First-principles data

Compound & Symmetry & Theory & Remark & Volume [Å³ per atom] & experiment \\
\hline
WMoSi₄ & C2/m & DFT (LDA) & - & 13.1 & - \\
Hg₂STe & R3m & Stillinger-Weber (force field) & - & 29.0 & - \\
dimanganese antimonide & P4/nmm & PET-OMat-S (machine-learned potential) & not the ground state & 16.8 & volume 18.17 Å³/atom (diffraction) \\
fcc nickel & - & DFT (PBEsol) & - & 10.4 & volume 10.94 Å³/atom (diffraction) \\
BaPCl & Cc & DFT (PBEsol) & - & 29.5 & - \\
Al₂NP & P3m1 & PET-MAD-S 1.6+D3(BJ) (machine-learned potential) & - & 14.7 & - \\
GaAl₂As₃ & P3m1 & DFT (r2SCAN) & - & 22.8 & - \\
CsRbTeSe₄ & Cm & DFT (PBEsol) & - & 32.9 & - \\